DFT results

compound & space group & functional & calculated energy band gap [eV] & experiment \\
\hline
ordered In0.25Ga0.75N & Pmn21 & HSE06 & 2.38 & In0.25Ga0.75N (alloy, P63mc): band gap = 2.55 eV (film, 105 nm, 295 K, optical transmission) \\
Rb2AuH & Fm-3m & r²SCAN & 1.33 & - \\
Ca5Pb3Zr8O24 & Pmc21 & HSE06 & 4.47 & - \\
ScTaO4 & P21/c & an optimally tuned hybrid with spin-orbit coupling & 4.78 & - \\
Cs2Sn2O3 & I213 & HSE06 & 2.14 & - \\
Pb4TiGe3O12 & R3m & HSE06 & 1.94 & - \\
LiRu2Ir2Pd & P4/mmm & r²SCAN & 0.00 & - \\
Na4SrSb2 & R-3m & HSE06+D3 & 1.55 & - \\
Tl2PbBiIn3S8 & C2/m & HSE06 & 0.40 & - \\
Ca2ScIn2GaO8 & C2/m & HSE06 & 3.94 & - \\
OsTc7N4 & P63/mmc & HSE06 & 0.00 & - \\
MnAlSi & Fdd2 & HSE06 & 0.29 & - \\
C5H8ON2F4 & C2/c & HSE06+D3 & 6.77 & - \\
BeAl2Se4 & Pnma & HSE06 & 2.57 & - \\
ZnI2 & Ibam & HSE06+D3 & 3.46 & ZnI2 (I41/acd): band gap = 4.75 eV \\
Y2W3O12 & P42/ncm & r2SCAN0 & 6.97 & - \\
Ag2ZnGeTe4 & I-4 & HSE06+D3 & 1.05 & - \\
CaIr2Si2 & I4/mmm & HSE06 & 0.00 & - \\
Sc3ZrC3O & R-3m & r²SCAN & 0.00 & - \\
aragonite (CaCO3) & - & DD-r2SCANH & 8.56 & - \\
Cs2TlSbTe3 & P213 & HSE06 & 2.15 & - \\
LiAlSi7As2 & P3m1 & HSE06 & 0.44 & - \\
CaRuO4 & Pbcn & HSE06 & 2.12 & - \\
Li2Ba3Te2F4 & I4/mmm & HSEsol & 3.36 & - \\